First-principles data

Within B1WC, GaAlSe₃ (Cmc2₁) is found to have a calculated Eg^dir of 2.713 eV.
Within HSE06, ZnSnCl₆ (R-3) (under biaxial strain of -1.5% in the (0001) plane) is found to have a calculated Eg^dir of 3.253 eV, a strain energy Es of 2.121 meV/atom and a mean in-plane normal stress in the tension-positive convention of -0.758 GPa.
Within PBEsol, BeZn2Te2Se (Cm) is found to have a calculated Eg^dir of 1.330 eV.
Within HSE06, Rb₃KZn₂Pb₂ (Pm) (under biaxial strain of -2.25% in the (001) plane) is found to have a calculated Eg^dir of 0.761 eV.
rhombohedral AgBiSe₂ (R-3m) was studied in PBEsol (remark: doubtful: the gap is so narrow that the bands may be crossed or inverted), where its calculated Eg^dir equals 0.735 eV.
Within PBEsol, K₄SnPb₃Br₁₂ (I4/m) is found to have a calculated Eg^dir of 1.380 eV.
Within HSE06@PBE, GaAl3B2N6 (P3m1) (at 10 GPa) is found to have a calculated Eg^dir of 5.339 eV.
Within HSE06, MgCd₂SnS₄ (Imm2) is found to have a calculated Eg^dir of 0.691 eV and a median optical transition energy of 4.877 eV.
Ga6BN2As5 (Cm) was studied in r2SCAN, where its calculated Eg^dir equals 0.490 eV.
Li₂SrPH (Cmcm) was studied in HSE06, where its calculated Eg^dir equals 2.479 eV.
Within GFN1-xTB (tight binding), MoSSe (Cm) (remark: doubtful: it relaxed to a cell whose proportions differ from the given one's by over 8%) is found to have a calculated Eg^dir of 1.307 eV.
Within HSE06, AgAu₃Ga₄O₈ (R-3m) is found to have a calculated Eg^dir of 1.268 eV.
In experiments on TlCl (Pm-3m), the smallest direct gap is 3.42 eV. rock salt TlCl was studied in PBEsol, where its calculated Eg^dir equals 2.091 eV.
Within HSE06, InGaPAs (Pmm2) (+1.6% biaxial strain in (001), no Poisson relaxation) is found to have a calculated Eg^dir of 0.939 eV, a strain energy Es of 5.806 meV/atom and a mean in-plane normal stress in the tension-positive convention of 2.356 GPa.
Within r2SCAN, Sr₃Mg₂Cu₂As₄ (P-3m1) is found to have a calculated Eg^dir of 0.868 eV.
Within HSE06, NaCuIn₂Se₄ (I-42m) (cell parameters taken from AgCuIn₂Se₄) is found to have a calculated Eg^dir of 1.159 eV.
In experiments on Sb2Se3 (phase not stated), the smallest direct gap is 1.17 eV (polycrystal, stoichiometric). Within WC, Sb₂Se₃ (R-3c) is found to have a calculated Eg^dir of 0.607 eV.
Within HSE06, Sr2YBiO2Te3 (Cm) (-1.2% biaxial strain in the (001) plane) is found to have a calculated Eg^dir of 2.503 eV, a strain energy Es of 2.188 meV/atom and a mean in-plane normal stress in the tension-positive convention of -0.951 GPa.
Cs₃Tl₂GaO₆ (C2/m) (under biaxial strain of -0.75% in the (010) plane) was studied in HSE06, where its calculated Eg^dir equals 2.613 eV, its strain energy Es equals 0.728 meV/atom and its mean in-plane normal stress in the tension-positive convention equals -0.827 GPa.
C6H14O5 (C2) (at 3 GPa) was studied in DSH, where its calculated Eg^dir equals 10.38 eV.
Within DSH, Rb₂Hg₃Ti₂S₈ (P-1) is found to have a calculated Eg^dir of 3.751 eV.
Measurements on unstrained SiO2 (P42/mnm) find an optical gap of 8.75 eV (single crystal, 290 K, optical absorption threshold). Within LDA, alpha-quartz SiO₂ (P3₂21) (+1.2% shear deformation between [11-20] and [0001]) is found to have a calculated Eg^dir of 6.031 eV.
Experiment gives PbS (Fm-3m) a smallest direct gap of 0.41 eV (rocksalt, 300 K, direct). B1 PbS was studied in LDA (remark: doubtful: the gap is so narrow that the bands may be crossed or inverted), where its calculated Eg^dir equals 0.078 eV.
C₅H₆N₂O₅ (P-1) (4 GPa) was studied in GW (G₀W₀@r2SCAN), where its calculated Eg^dir equals 4.875 eV.